compound & symmetry & theory & mean atomic volume [Å³/atom] & experimental value \\
\hline
InRbS$_{2}$ & C2/c & r2SCAN0 & 29.8 & volume 29.33 Å³/atom (diffraction) \\
B2 RuAl & Pm-3m & PBE0 & 13.1 & volume 13.39 Å³/atom (diffraction) \\
pyrite FeS2 & Pa-3 & GGA-PBEsol & 12.6 & volume 13.25 Å³/atom (295 K, diffraction) \\
α-Sr3(PO4)2 & R-3m & revPBE+D3 & 12.9 & volume 12.76 Å³/atom (diffraction) \\